At the PBEsol level, AuIn in P4/mmm shows a volume of 19.9 A^3/atom.

According to GFN1-xTB (tight binding), ordered PbSe0.6Te0.4 in C2/m has a volume of 27.6 A^3/atom.

At the PBE level, ZnSnN2 in Ima2 shows a volume of 14.0 A^3/atom.

According to PBEsol, ThPdSn in F-43m has a volume of 25.2 A^3/atom.

At the PBE+D3(BJ) level, B3 AlP shows a volume of 20.2 A^3/atom.

At the PET-MAD-S 1.6 (machine-learned potential) level, CsCl-type LiPb (-3.6% strain applied along the [110] axis) shows a volume of 22.1 A^3/atom. Measurements on unstrained LiPb (Pm-3m) find a volume of 21.84 Å³/atom (diffraction).

According to PET-OMAD-S (machine-learned potential), TaTiN in P31m has a volume of 12.5 A^3/atom.

According to PBEsol, ScRuFe2O6 in R3 has a volume of 10.4 A^3/atom.